DFT results

In the lab, unstrained W (Im-3m) shows a volume of 15.85 Å³/atom (diffraction). With PW91, we obtain for W (Im-3m) (+0.75% biaxial strain in the (110) plane) a volume per atom of 16.4 A^3/atom.
Calculations on BaTeSe (Fmmm) with GLLB-SC yield a mh* (harmonic average over directions) of 0.475 m₀.
Experimentally, TiO2 (phase not stated) has a band gap of 3.03 eV (300 K). Calculations on baddeleyite-type TiO₂ with PBEsol0 yield a calculated VBM–CBM gap of 4.52 eV.
Measurements on unstrained CuCl (γ) find a band gap of 3.4 eV (direct). With GW (G0W0@LDA), we obtain for wurtzite CuCl (+0.5% (0001) biaxial strain) a calculated VBM–CBM gap of 1.55 eV.
Calculations on MgZr₃ (Pm3̄n) with SevenNet-0 (machine-learned potential) (remark: without LO-TO splitting) yield a highest phonon wavenumber at q = 0 (without LO–TO splitting) of 221 cm^-1.
With LAK, we obtain for GaInYN₃ (C2/m) (under 12 GPa) a conduction-band effective mass of 0.19 m₀.
Calculations on tetragonal KHF₂ (ε_[110] = +0.75%, uniaxial) with HSE06+D3(BJ) yield a calculated VBM–CBM gap of 9.35 eV.
With DFT (PBEsol), we obtain for SmMn2Si2 (I4/mmm) (-2% biaxial strain in the (001) plane) a volume per atom of 15.3 A^3/atom.
With HSE06@PBE, we obtain for SnSi3C4 (P-43m) a calculated VBM–CBM gap of 2.48 eV.
With rev-vdW-DF2, we obtain for MoSeTe (Pm) (+0.8% biaxial strain in the (001) plane) a volume per atom of 23.3 A^3/atom.
With DFT (PBEsol), we obtain for RuZrSr₂O₆ (P4/mmm) (ε_[001] = -0.5%, uniaxial) (remark: doubtful) a magnetization M of 0.05 Bohr magnetons per atom.
With HSEsol, we obtain for NaK₂SbCl₆ (Fm3̄m) a calculated minimum direct band gap of 4.033 eV.
Calculations on Pt₃Se₄Te₂ (C2/m) with DFT (PBE) yield a D(E) averaged from about 0.2 eV below to about 0.2 eV above EF of 0.287 states/eV per atom.
Calculations on ordered Sn₀.₁₂₅Si₀.₈₇₅C (Pm) with PET-OMAD-S+D3(BJ) (machine-learned potential) (remark: without LO-TO splitting) yield a highest phonon wavenumber at q = 0 (without LO–TO splitting) of 920 cm^-1.
With BLYP, we obtain for ordered PbS₀.₅Se₀.₅ (P4/mmm) (ε_[001] = +3%, uniaxial) a strain-induced change in total energy of 7.018 meV/atom and a σ (uniaxial, tension positive) of 2.341 GPa.
Calculations on ordered Sc₀.₅Ga₀.₅N (R3̄m) with DFT (PBEsol) yield a volume per atom of 10.3 A^3/atom.